DFT (PBEsol) predicts that InBAlN3 in P2_1, monoclinic (uniaxial strain ∥ [010]: -1.2%) has a maximum first-shell B–neighbour separation r_max of 1.634 angstrom and a mean transverse normal strain of 0.293 %. PET-MAD-S 1.6+D3(BJ) (machine-learned potential) gives CuAu-ordered Al0.5Ga0.5N in P-4m2, tetragonal (ε_biax = +1% in the (001) plane) a wavenumber of the lowest-lying optical phonon at the Brillouin zone centre (negative if imaginary) of 266.8 1/cm. HSE06@PBE gives monoclinic HfO2 in P21/c a calculated smallest direct gap of 5.902 eV. Measurements on it find a smallest direct gap of 5.61 eV (monoclinic, powder, 300 K, diffuse reflectance). WC gives CdGa2GeN4 in I-4, tetragonal (ε_biax = +1.5% in the (001) plane) a harmonic mean of the directional hole effective masses of 0.290 m_e. PBEsol+D3(BJ) predicts that CsSnI3 in Pm-3m, cubic (with the lattice vectors of CsSnBr3) has a longitudinal acoustic velocity (polycrystalline average) of 3.287 km/s, a polycrystalline shear wave velocity of 1.552 km/s and an elastic Debye temperature θD of 155.9 K. MACE-MPA-0 (machine-learned potential) gives MoAs in I41md an atomic volume of 16 Å³/atom. r2SCAN meta-GGA predicts that BaSrTe2O6 in Pm, monoclinic (ε_biax = +3% in the (001) plane) has a calculated band gap of 2.6 eV. r2SCAN meta-GGA gives HfWO4 in P4/mmm, tetragonal a volumetric mass density of 11.49 g/cm³, an average distance from each atom to its closest neighbor of 2.140 angstrom, an a-axis length of 3.552 angstrom, a c of 4.885 angstrom and a mean W-site bond distance (CN = 4) of 2.133 angstrom. DFT (PBE) predicts that RhCoAl2 in P4/mmm, tetragonal (uniaxial strain ∥ [100]: -1.5%) (remark: without LO-TO splitting) has an ω_max(Γ) of 379 1/cm. DFT (PBE) gives Ga4Ge3 in C2/m, monoclinic (with the lattice vectors of Sn4Ge3) a calculated band gap of 0.0 eV. DFT (PBEsol) gives EuPb3 in Pm-3m, cubic (remark: not the ground state) a net magnetization of 1.7 μB/atom. DFT (PBEsol) predicts that Ta2O5 in Pbam (-1% biaxial strain in the (001) plane) has a calculated smallest direct gap of 2.951 eV. As measured, unstrained Ta2O5 (Amm2) has a band gap of 4.0 eV (powder, diffuse reflectance). DFT (PBEsol) gives Sr3Zr3Co2Ni2 in Cm, monoclinic (ε_biax = -0.5% in the (100) plane) a calculated band gap of 0.0 eV. DFT (PBE) gives MgInCH in P4/mmm a density of states N(E) averaged over approximately EF ± 0.2 eV of 0.120 states/eV per atom. DFT (PBE) gives InMnO3 in P6_3/mmc, hexagonal (ferromagnetic) a calculated band gap of 0.0 eV. r2SCAN meta-GGA gives an isolated sheet of SnCdSe2 (remark: doubtful) an ionization potential of 5.7 eV.